Calculated properties

We ran r2SCAN+rVV10 on the (0001) surface of 3R-MoS2 in R3m and found that its surface energy is 0.2 J/m².

We ran DFT (r2SCAN) on BaPr₂Te₂F₄(001) surface in I4/mmm (remark: 4f levels left out) and found that its ionization energy is 6.2 eV.

When VMnCoGa in F4̄3m is calculated with DFT (r2SCAN), the largest atomic moment is 2.24 μB, the magnetisation is 0.00 T and the size of the spin polarisation at Fermi level is 95 %. Experiment gives VMnCoGa (alloy, Fm-3m) a saturation moment per atom of 0.0925 μB (5 K, magnetization).

We ran hybrid DFT (HSE06) on Re2SeS3 in P-1 and found that its calculated band gap is 1.4 eV.

We ran DFT (r2SCAN) on Dy₂Ni₂PbSb in P4̄m2 and found that its formation energy is -0.7 eV per atom.

When the (110) surface of (SF₃)(BF₄) in P23 is calculated with r2SCAN+rVV10, the surface energy is 0.1 J/m².

We ran Boltzmann equation in PET-MAD, on a structure that the potential relaxed and DFT didn't on CaPo in P6₃/mmc (temperature: 300) and found that its mean lattice thermal conductivity at 300 K by the Boltzmann equation in a learned potential is 3.37 W/(m K), its lattice thermal conductivity in its best direction at 300 K by the Boltzmann equation in a learned potential is 3.44 W/(m K), its lattice thermal conductivity in its worst direction at 300 K by the Boltzmann equation in a learned potential is 3.21 W/(m K), its ratio of the best direction's lattice thermal conductivity to the worst's at 300 K by the Boltzmann equation in a learned potential is 1.07, its mean lattice thermal conductivity with one isotope of each element at 300 K by the Boltzmann equation in a learned potential is 3.38 W/(m K) and its mean width of the phonons, as a share of their frequency, at 300 K by the Boltzmann equation in a learned potential is 2.65 %.

We ran DFT (r2SCAN) on Ir₂Ga₃ in P3̄m1 and found that its density is 12.53 g/cm³, its energy above competing phases is 86 meV/atom, its cohesive energy is 4.97 eV/atom and its states at Fermi level is 0.55 per eV per atom.

When CrNi(110) surface in P4/mmm is calculated with DFT (r2SCAN), the surface energy is 2.4 J/m².

When ScPt₃B in P4mm is calculated with DFT (r2SCAN), the formation energy is -0.9 eV per atom.

When KCaHF₂ in Pnma is calculated with DFT (r2SCAN), the bulk modulus is 37 GPa.

We ran phonons at Γ and the response to a field (r2SCAN) on LaOS in Cmce and found that its static permittivity, as AMSET was given it is 15.3 and its polar phonon's effective energy is 45 meV.

When LaNiAsO₆ in P6̄c2 is calculated with Boltzmann equation in r2SCAN, the share of the lattice thermal conductivity that is tunnelling between modes at 300 K by the Boltzmann equation in r2SCAN is 1.54 %, the ratio of the best direction's lattice thermal conductivity to the worst's at 300 K by the Boltzmann equation in r2SCAN is 1.25, the lattice thermal conductivity in its worst direction at 300 K by the Boltzmann equation in r2SCAN is 12.77 W/(m K), the mean width of the phonons, as a share of their frequency, at 300 K by the Boltzmann equation in r2SCAN is 0.65 % and the mean lattice thermal conductivity at 300 K by the Boltzmann equation in r2SCAN is 14.87 W/(m K).

When PbBi₄Ta₂O₁₁Te in Pmc2₁ is calculated with DFT (r2SCAN), the density is 9.50 g/cm³, the energy above competing phases is 18 meV/atom and the cohesive energy is 5.14 eV/atom.

We ran DFT (r2SCAN) on Ca₂OBr₂ in P2₁/m and found that its magnetic moment is 0.0 μB per atom.

We ran DFT (r2SCAN) on Co₂Fe₄TeSe₅ in Pm and found that its bulk modulus is 18 GPa.

When Li₄CdP₂ in Cc is calculated with hybrid DFT (HSE06), the calculated band gap is 1.8 eV.

When Co₄B₆O₁₃ in I4̄3m is calculated with r2SCAN+U, the volume is 9 Å³ per atom. In experiments on it, the volume is 9.11 Å³/atom (diffraction).

When YSnTe3 in Cmc21 is calculated with a learned potential, on a structure that the potential relaxed and DFT didn't, the volume by a learned potential, on a structure that it relaxed and DFT didn't is 34.74 Å³ per atom, the formation energy by a learned potential, on a structure that it relaxed and DFT didn't is -0.893 eV per atom and the energy above rivals by a learned potential, on a structure that it relaxed and DFT didn't is 80 meV per atom.

When Cs₃In₁₀Sb₇ in Cc (temperature: 300) is calculated with r2SCAN+rVV10, the share of the heat-carrying phonons' scattering that is by four-phonon collisions at 300 K by the Boltzmann equation in r2SCAN is 17.1 % and the free path beyond which half of the heat is carried at 300 K by the Boltzmann equation in r2SCAN is 10.6 nm.

We ran DFT (PBEsol) on Sc₃HfN₄ in Cmmm and found that its bulk modulus is 231 GPa.

When CoAl(BO₃)₂(101̄4) surface in R3̄ (non-spin-polarized) is calculated with DFT (r2SCAN), the surface energy is 1.2 J/m².

When HgGe₂Si₂₀P₆H₆ in R3̄ is calculated with DFT (r2SCAN), the volume is 22 Å³ per atom.

When Ba9La2Ti12O36 in Cm is calculated with DFT (r2SCAN), the energy above competing phases is 23 meV/atom.

When Rb2HfO3 in Pnma is calculated with r2SCAN0, the calculated band gap is 5.4 eV.

When RaTaNbSe₄ in Pm is calculated with hybrid DFT (HSE06), the magnetic moment is 0.0 μB per atom.

When Sr2VO4 in Pna21 is calculated with r2SCAN+U, the shear modulus is 40 GPa and the Young's modulus is 103 GPa.

When DyGaI₃Br in P2₁/c is calculated with r2SCAN+rVV10, the density is 4.86 g/cm³ and the energy above competing phases is 60 meV/atom.

When NaSrCa₂Nb₄O₁₂ in Pm is calculated with DFT (r2SCAN), the formation energy is -3.0 eV per atom.

We ran DFT (r2SCAN) on Fe₂PdPt(111) surface in P4/mmm and found that its surface energy is 1.8 J/m².

When Cd₃FeSe₄(110) surface in Pmm2 is calculated with DFT (r2SCAN), the surface energy is 0.6 J/m².

When Nb₂Mo₂O₁₁ in P1̄ is calculated with r2SCAN+U, the bulk modulus is 132 GPa.